DFT results

DFT-PBE run on AlAsPTl (P3m1, trigonal), (11-20)-oriented surface, 12.3 Å slab finished: electron affinity = 4.3 eV
DFT-PBEsol run on La2Sb (I4/mmm, tetragonal) finished: lattice constant a = 4.573 Å, lattice constant c = 18.01 Å [experimental value: a = 4.629, c = 18.098 Å (diffraction)]
DFT (LDA) run on MgSiTe3 (R3m), sheet, 3 layers (remark: doubtful) finished: work function = 5.1 eV
r2SCAN+rVV10 run on Ru2CoAl3 (Cmmm), neutral Al vacancy (14-fold site), 24-atom cell, from the pure elements finished: defect formation energy = 4.7 eV
DFT-PBEsol run on AlBN2 (Cm, monoclinic), (010)-oriented surface, 4.0 Å slab finished: electron affinity = 3.7 eV
r2SCAN+D3(BJ) run on HfSe3TaTe (Pm, monoclinic), Y at the Hf position (next to 6 Se), x_Y = 12.5% (remark: doubtful: the cells may differ in a second way, such as a distortion that only some of them made, so their differences needn't come from the stated change) finished: density of states within about 0.4 eV of the Fermi level = 0.312 states/eV per atom
PET-MAD-S 1.6+D3(BJ) (machine-learned potential) run on PtS2 (P-3m1, trigonal), two-dimensional structure, 2-layer slab finished: cleavage energy = 0.5 J/m²
PET-OMat-S (machine-learned potential) run on GeNiPtSi (P4mm, tetragonal), (110)-oriented surface, 7.0 Å slab finished: surface energy = 0.7 J/m²
DFT-PBE run on In2AlAs3 (Cc), (010) surface, 12.8 Å film finished: electron affinity = 4.2 eV
DFT (r2SCAN) run on B2 NiMn (Pm-3m), (110) surface, 10.3 Å film finished: net moment = 2.3 μB per atom
rigid-ion Morse (force field) run on cubic CaO3Ti (Pm-3m, cubic) finished: volume = 11 Å³ per atom [experimental value: CaO3Ti (Pnma): volume 11.17 Å³/atom (298 K, diffraction)]
DFT-PBE run on Al2As3Ga3P2 (R3m, rhombohedral), (11-20)-oriented surface, 6.0 Å slab finished: mean distance to the nearest neighbour = 2.415 Å, distance between the film's outermost nuclei = 4.588 Å, shortest distance between two atoms = 2.330 Å
DFT (LDA) run on β-NOTa (P2_1/c, monoclinic), (001)-oriented surface, 7.6 Å slab finished: ionization potential = 7.2 eV
DFT-PBEsol run on Ga5AlN6 (P31m), (10-10) surface, 14.3 Å film finished: electron affinity = 3.9 eV
DFT-PBEsol run on rutile F2Mg, (110)-oriented surface, 9.8 Å slab finished: electron affinity = 2.9 eV
DFT (r2SCAN) run on Li2O4Te (Cmcm, orthorhombic) finished: mean electron mass = 0.57 electron masses
rev-vdW-DF2 run on 2H-S2W, two-dimensional structure, 3-layer slab finished: cleavage energy = 0.4 J/m²
DFT (r2SCAN) run on ordered Sc0.5In0.5N (Pmm2, orthorhombic), C at the N position (site 5 of 6), x_C = 8.33% (remark: doubtful: the moment doesn't fit the electron count, so bands are partly filled on this k-mesh) finished: net spin moment of the cell = 0.748 μB, largest spin moment on one atom = 0.210 μB
hybrid DFT (HSE06) run on CaNa3Se4Y (P-43m, cubic) finished: calculated widest gap near the Fermi level = 3.480 eV, calculated gap between filled and empty levels = 3.480 eV
DFT-PBE run on NbC (P63/mmc) finished: lattice constant a = 3.705 Å, lattice constant c = 4.424 Å, density = 6.624 g/cm³, mean distance to the nearest neighbour = 2.139 Å, shortest distance between two atoms = 2.139 Å [experimental value: NbC (Fm-3m): density 7780 kg/m³ (298 K)]
PW91 run on Cl2La2P2Sr (Cc, monoclinic), neutral La-site vacancy (site 2 of 2), 28-atom simulation cell (remark: doubtful) finished: net spin moment of the cell = 0.444 μB, largest spin moment on one atom = 0.097 μB
rev-vdW-DF2 run on HfSSe (P-6m2, hexagonal), neutral S-site vacancy, relative to the pure elements, supercell of 24 atoms (remark: doubtful: it includes the strain energy of another functional's geometry) finished: defect formation energy = 2.1 eV
HSE06@PBE run on MgZnO2 (Pmc21), (010) surface, 16.8 Å film finished: electron affinity = 3.2 eV
WC run on Se2Si (I-42d, tetragonal), (110)-oriented surface, 10.6 Å slab finished: electron affinity = 4.1 eV
WC run on ordered Ta0.5Nb0.5C (R-3m, rhombohedral), (11-20)-oriented surface, 7.9 Å slab (remark: doubtful: it includes the strain energy of another functional's geometry) finished: surface energy = 3.6 J/m²
DFT (LDA) run on Al2CoNi (P4/mmm, tetragonal) finished: density of states within about 0.2 eV of the Fermi level = 0.658 states/eV per atom, mean Fermi velocity = 3.515 10⁵ m/s, spin polarisation near the Fermi level = 4.29 %, largest spin moment on one atom = 0.185 μB
DFT-PBEsol run on TiO2-II (Pbcn), (100) surface, 9.1 Å film finished: electron affinity = 5.3 eV [experimental value: TiO2 (phase not stated): electron affinity 4.1 eV]
DFT-PBE run on 6H-SeZn, Al at the Zn position (site 1 of 3), 1 out of 18 (remark: doubtful: it includes the strain energy of another functional's geometry) finished: substitution energy = 0.8 eV
DFT-PBEsol run on BrPSbTl (R3m, rhombohedral) finished: volume = 27 Å³ per atom
SevenNet-0 (machine-learned potential) run on CaMgSe2 (P4/mmm) finished: bulk modulus = 60 GPa
HSE06@PBE run on In3Al2P4Sb (Cm) finished: calculated band gap = 1.1 eV
DFT-PBEsol run on ordered Ta0.5Nb0.5 (Cmmm, orthorhombic), (010)-oriented surface, 18.6 Å slab finished: surface energy = 2.4 J/m²